[HSE06 hybrid DFT] Pd7Cu5, (100) film, about 7 Å thick ({10-10} on the underlying hexagonal axes), with Li for the outermost Cu: density of states within about 0.2 eV of the Fermi level = 0.342 states/eV per atom
[HSE06 hybrid DFT] orthorhombic AuSn (Pnma): density of states within about 0.2 eV of the Fermi level = 0.399 states/eV per atom
[r2SCAN meta-GGA] Co2PtNi2, thin (001)-oriented layer, thickness ≈ 8 Å, indexed as {110} in the underlying tetragonal cell, Pd substituted for the outermost Co: density of states within about 0.2 eV of the Fermi level = 0.819 states/eV per atom, spin polarisation near the Fermi level = -53.76 %, largest spin moment on one atom = 2.066 μB
[MS1] monoclinic Nb2Al3 (C2/m), (100) surface plane, 6.9 Å thin film: density of states within about 0.2 eV of the Fermi level = 0.429 states/eV per atom
[GGA-PBEsol] hexagonal Laves phase CeOs2, (10-10) surface plane, 4.6 Å thin film: density of states within about 0.2 eV of the Fermi level = 2.623 states/eV per atom
[GGA-PBEsol] Ta3Al, (010) film, about 10 Å thick (on the ordered crystal's own axes): density of states within about 0.2 eV of the Fermi level = 0.916 states/eV per atom
[HISS] tetragonal BaRhPdSb2 (P4/nmm), (100) surface plane, 4.7 Å thin film: density of states within about 0.2 eV of the Fermi level = 0.325 states/eV per atom
[DFT-LDA] tetragonal Sc3Zn2Ga (P4/mmm), (110) surface plane, 9.3 Å thin film: density of states within about 0.2 eV of the Fermi level = 1.132 states/eV per atom
[HSE06 hybrid DFT] trigonal MgLaNi2P2 (P-3m1), (11-20) surface plane, 5.9 Å thin film: density of states within about 0.2 eV of the Fermi level = 0.265 states/eV per atom
[HISS] trigonal W2RuNi2Si4 (P3m1), (11-20) surface plane, 5.9 Å thin film: density of states within about 0.2 eV of the Fermi level = 0.308 states/eV per atom
[HISS] monoclinic WSnS2Se2 (Cm), 2D sheet, number of layers: 3: density of states within about 0.2 eV of the Fermi level = 0.246 states/eV per atom
[optPBE-vdW] rhombohedral NiCu3Al3 (R3m), (11-20) surface plane, 6.7 Å thin film: density of states within about 0.2 eV of the Fermi level = 0.455 states/eV per atom
[r2SCAN+D3(BJ)+SOC] tetragonal V2MoAu (P4/mmm), (110) surface plane, 4.4 Å thin film: density of states within about 0.2 eV of the Fermi level = 1.120 states/eV per atom
[r2SCAN+SOC] tetragonal Ba8Ca (I4/mmm), (110) surface plane, 9.0 Å thin film: density of states within about 0.2 eV of the Fermi level = 1.500 states/eV per atom
[BLYP] monoclinic divanadium trioxide (C2/m), (100) surface plane, 19.9 Å thin film: density of states within about 0.2 eV of the Fermi level = 0.606 states/eV per atom
[WC+SOC] orthorhombic TiMo3 (Cmmm), (010) surface plane, 11.2 Å thin film: density of states within about 0.2 eV of the Fermi level = 1.065 states/eV per atom
[r2SCAN meta-GGA] MnCo3B2 (Fmm2): density of states within about 0.2 eV of the Fermi level = 0.522 states/eV per atom, spin polarisation near the Fermi level = -21.19 %, largest spin moment on one atom = 2.919 μB
[r2SCAN meta-GGA] AlB2-type terbium diboride: density of states within about 0.2 eV of the Fermi level = 0.933 states/eV per atom, mean Fermi velocity = 1.797 10⁵ m/s, spin polarisation near the Fermi level = -76.78 %, largest spin moment on one atom = 6.175 μB; vs measured: ordered moment = 8.3 μB (for Tb, 5 K, neutron powder diffraction)
[r2SCAN meta-GGA] Sc4PdGa3 (P4/mmm), (110) surface, 9.4 Å film: density of states within about 0.2 eV of the Fermi level = 0.720 states/eV per atom
[HSE06 hybrid DFT] hexagonal V4AuC2S (P-6m2), (11-20) surface plane, 6.0 Å thin film: density of states within about 0.2 eV of the Fermi level = 0.437 states/eV per atom
[vdW-DF-cx] ZrAg4 (Immm), (001) surface, 14.5 Å film: density of states within about 0.2 eV of the Fermi level = 0.478 states/eV per atom
[HSE12s] triclinic Au2GeBi2 (P-1), (110) surface plane, 7.7 Å thin film: density of states within about 0.2 eV of the Fermi level = 0.328 states/eV per atom
[r2SCAN+rVV10] Ba2Au (I4/mcm), (100) surface, 11.8 Å film: density of states within about 0.2 eV of the Fermi level = 0.845 states/eV per atom
[HSE06 hybrid DFT] Mg4PdZn2, thin (0001)-oriented layer, slab thickness of about 7 Å, indexed in the ordered cell, Mg atoms nearest the surface replaced with Cd: density of states within about 0.2 eV of the Fermi level = 0.342 states/eV per atom
[HSE06 hybrid DFT] Y2HfGa2 (P4/mbm), (100) surface, 18.2 Å film: density of states within about 0.2 eV of the Fermi level = 0.712 states/eV per atom
[GGA-PBEsol] iron monosilicide, thin (110)-oriented layer, film thickness ~14 Å: density of states within about 0.2 eV of the Fermi level = 0.401 states/eV per atom
[rMS-RPBEl] hexagonal scandium monoselenide (P-6m2), (11-20) surface plane, 9.0 Å thin film: density of states within about 0.2 eV of the Fermi level = 0.432 states/eV per atom
[DFT-LDA] tetragonal SrMgHfPt2 (I-4m2), (100) surface plane, 4.3 Å thin film (remark: doubtful): density of states within about 0.2 eV of the Fermi level = 0.870 states/eV per atom
[WC] IrRh3 (Pmmm): density of states within about 0.2 eV of the Fermi level = 1.217 states/eV per atom, mean Fermi velocity = 4.367 10⁵ m/s
[r2SCAN+D3(BJ)] TaSeTe (P3m1), sheet, 1 layer: density of states within about 0.2 eV of the Fermi level = 0.689 states/eV per atom
[HSE06 hybrid DFT] Sc3Ru2Ir (P4/mmm): density of states within about 0.2 eV of the Fermi level = 0.360 states/eV per atom
[HSE06 hybrid DFT] tetragonal V3Mo2Pd (P4/mmm): density of states within about 0.2 eV of the Fermi level = 0.751 states/eV per atom